At the HSE06 level, rock salt lanthanum nitride in Fm-3m (at 3 GPa) shows an average volume per atom of 18.1 A^3/atom. Experimentally, LaN (Fm-3m) at ambient pressure has a volume of 18.62 Å³/atom (diffraction).

According to PET-OMAD-S (machine-learned potential), gallium vanadate in Pnc2 has a minimum optical phonon frequency ω_min at the Γ point (imaginary modes negative) of 135.3 1/cm.